Computed values

Q: What does DFT-PBE give for MgO₈Zn₇ in Pm (-1.5% uniaxial strain along [001])?
A: The volume is 12.3 Å³/atom.

Q: What does GW (G0W0 from PBE) give for BiPS₄ (bismuth thiophosphate) in I4̄?
A: The calculated band gap is 1.40 eV.

Q: What does DFT-r2SCAN give for Ba₂O₉SrTi₃ in Cmmm (at 5 GPa)?
A: The calculated band gap is 2.26 eV.

Task: estimate the DFT-PBEsol result for Ag4Cu5Sn2Sb in Cm (-1.5% biaxial strain in the (001) plane).
Answer: lattice constant a 14.26 Å, lattice constant b 4.041 Å, lattice constant c 7.702 Å, density 9.691 g/cm³, mean distance to the nearest neighbour 2.728 Å and shortest distance from Sb to its first shell of neighbours 2.703 Å

Q: What does PBE+D3(BJ) give for Al₂GaInO₆ in R3?
A: The calculated smallest direct gap is 3.140 eV.

Task: estimate the DFT-PBE result for WC-type niobium nitride.
Answer: lowest optical phonon at the zone centre (negative if imaginary) 503.7 cm⁻¹

Q: What does HSE06@PBE give for MgO₂Zn in P4/mmm?
A: The calculated band gap is 3.26 eV.
Experimentally, Mg0.5Zn0.5O (alloy) has a band gap of 4.5 eV (film, metastable solid solution).

Task: estimate the DFT-PBEsol result for SiSn₅ in P3m1 (remark: doubtful).
Answer: density of states within about 0.2 eV of the Fermi level 0.073 states/eV per atom

Task: estimate the DFT-PBE result for C₂N₄Ti₃V₃ in C2/m (-2.4% biaxial strain in the (001) plane).
Answer: longest distance from Ti to its first shell of neighbours 2.193 Å and strain normal to the (001) plane 1.393 %

Task: estimate the DFT-PBE result for Ag₂NiPd in Pmmm (-0.8% biaxial strain in the (010) plane).
Answer: longest distance from Ag to its first shell of neighbours 2.857 Å and strain normal to the (010) plane 1.179 %

Task: estimate the PET-OMat-S (machine-learned potential) result for La₂PtSi₆ in Amm2 (-2.4% biaxial strain in the (001) plane).
Answer: energy relative to the unstrained cell 12.37 meV/atom and mean in-plane stress, positive in tension -4.158 GPa

Task: estimate the DFT-PBEsol result for Ba₃O₆Y₂ in I4/mmm.
Answer: density 5.668 g/cm³, mean distance to the nearest neighbour 2.279 Å, lattice constant a 4.342 Å, lattice constant c 21.32 Å and mean distance from the Y site to its 5 nearest neighbours 2.187 Å

Q: What does DFT-PBEsol give for AuGaTe2 in I4/mcm?
A: The density of states within about 0.4 eV of the Fermi level is 0.526 states/eV per atom.

Q: What does DFT-PBE give for As₄Ba₃Cd₂ in C2/m (+0.5% biaxial strain in the (100) plane)?
A: The lattice constant a is 17.23 Å, the lattice constant b is 4.669 Å, the lattice constant c is 7.440 Å, the density is 5.614 g/cm³, the mean distance to the nearest neighbour is 2.927 Å and the shortest distance from Ba to its first shell of neighbours is 3.298 Å.
Experimentally, As4Ba3Cd2 (C2/m) has a = 17.089, b = 4.608, c = 7.304 Å (single crystal, 296 K, single-crystal X-ray diffraction, on the paper's own axes).

Task: estimate the DFT (LDA) result for S₃SeZn₄ in P3m1 (+1% uniaxial strain along [0001]).
Answer: electron effective mass 0.15 m_e

Q: What does rev-vdW-DF2 give for C₃PbSi₃Sn in P3m1?
A: The volume is 15.6 Å³/atom.